| formula | space group | case | method | remark | result | measured |
|---|---|---|---|---|---|---|
| CsRb2BiV2O8 | No. 164 | - | r2SCAN | - | formation energy per atom -2.3 eV per atom | - |
| PbSb2O6 | P-31m | Ge on Sb's site | the study of a defect (r²SCAN, against HSE06's band edges, with one trapped carrier's self-interaction removed) | - | E_form (mid-gap Fermi level, growth conditions favoring the defect) 0.39 eV | - |
| CdZn4Cl10 | P42/n | - | r²SCAN+rVV10 | - | formation energy per atom -1.4 eV per atom | - |
| NiAs-type RhTe | - | - | r2SCAN | - | atomic volume 20 Å³/atom | volume 19.51 Å³/atom (diffraction) |
| KPdTe | P4/nmm | - | r²SCAN+rVV10 | - | ρ_calc 5.47 g/cc; energy relative to the most stable decomposition products 146 meV atom⁻¹; atomisation energy per atom 3.26 eV per atom; density of states at the Fermi level 0.80 per eV per atom | - |
| YPd3S4 | Pm-3n | - | r²SCAN+rVV10 | - | atomic volume 18 Å³/atom | - |
| Si:B ([B] = 10^20.3 cm⁻³) grown at 1200 °C | - | - | Our DFT code (r²SCAN) | - | log10 of the hole concentration in cm⁻³ 20.30; acceptor level E_A 0.0274 eV; supersaturation Δμ 0.0778 eV | - |
| KRaBaPt | No. 156 | - | PBEsol | - | net spin moment 0.0 μB per atom | - |
| Si:Ga ([Ga] = 3×10¹³ cm⁻³, strain ε = +0.52%) | - | - | VASP (PBEsol) | the next with an even envelope | energy gap to the next level 30.8 meV | - |
| BiRhF8 | No. 2 | - | r²SCAN+rVV10 | - | atomic volume 14 Å³/atom | - |
| Ta2RuPtSn2 | No. 115 | - | PBE | - | ρ_calc 12.25 g/cc; energy relative to the most stable decomposition products -25 meV atom⁻¹; atomisation energy per atom 6.19 eV per atom | - |
| C_B(0,0) C_B(1,2) C_N(1,1) C_N(1,2) O_N(-1,1) Be_B(-1,1) defect complex in hBN under (+1, +1)% strain | - | - | ΔSCF with r²SCAN | - | triplet excitation energy 1.51 eV | - |